DFT results

HgInO2 (P6_3/mmc)
functional: GGA-PBEsol
volume: 15.8 Å³/atom

STe4Zn5 (R3m), -1.2% (0001) biaxial strain
functional: GGA-PBEsol
volume: 25.7 Å³/atom

CoNi2RuSi8 (R3m), pressurized to 6 GPa
functional: GFN1-xTB (tight binding)
volume: 14.3 Å³/atom

Al2O6ScY (P4/mmm), pressurized to 20 GPa
functional: GGA-PBEsol
volume: 8.9 Å³/atom

BiCsO8Re2 (P-3m1), -3% (0001) biaxial strain
functional: PET-OMAD-S (machine-learned potential)
volume: 21.9 Å³/atom

CoMoSi (Amm2), uniaxial [001] strain of +0.5%
functional: PET-OMAD-S (machine-learned potential)
volume: 12.0 Å³/atom

ClPW (P-6m2)
functional: rev-vdW-DF2
volume: 17.5 Å³/atom

As2O3 (P4_2/mcm)
functional: PET-MAD-S 1.6 (machine-learned potential)
volume: 12.5 Å³/atom
lab value: As2O3 (P21/c): volume = 16.34 Å³/atom (298 K, diffraction)

GeO6Sr2Zr (Fm-3m)
functional: rigid-ion Morse (force field)
volume: 12.7 Å³/atom

Pt (Fm-3m)
functional: r²SCAN
volume: 15.3 Å³/atom
lab value: volume = 15.09 Å³/atom (diffraction)

CLi6Se (P-6m2)
functional: PET-MAD-S 1.6 (machine-learned potential)
volume: 13.3 Å³/atom

Ba2ScNbO6 (P4/mmm), -2% biaxial strain in the (001) plane
functional: GGA-PBEsol
volume: 13.5 Å³/atom

SSe3Sn2 (P3m1)
functional: PBE+D3(BJ)
volume: 23.6 Å³/atom

CdPbS2 (I4/mcm)
functional: r²SCAN
volume: 22.8 Å³/atom

In3AlN4 (C2/m)
functional: PET-OMAD-S (machine-learned potential)
volume: 11.6 Å³/atom

IrRu (Pm-3m)
functional: SevenNet-l3i5 (machine-learned potential)
volume: 14.3 Å³/atom

O4SeV (P2_1/c), ↑↓↑↓ spin stacking of (010) planes
functional: GGA-PBEsol
volume: 12.6 Å³/atom

CN3Ti4 (Cmmm)
functional: GGA-PBE
volume: 9.7 Å³/atom

SSeSnZn (P-6m2)
functional: rev-vdW-DF2
volume: 29.0 Å³/atom

B-O5Ta2, +1.5% (010) biaxial strain
functional: GGA-PBEsol
volume: 12.2 Å³/atom
lab value: unstrained O5Ta2 (Pmmm): volume = 12.73 Å³/atom (diffraction)

B2CrZr2 (P4/mbm), +3% (001) biaxial strain
functional: GGA-PBE
remark: not the ground state
volume: 13.7 Å³/atom

Mg2SSe (R3m)
functional: GGA-PBEsol
volume: 24.3 Å³/atom

SC16 AsGa, pressurized to 4 GPa
functional: revPBE
volume: 21.5 Å³/atom
lab value: AsGa (F-43m) at ambient pressure: volume = 22.59 Å³/atom (diffraction)

TiSnN2 (R-3m), at 7.5 GPa
functional: MACE-MPA-0 (machine-learned potential)
volume: 12.3 Å³/atom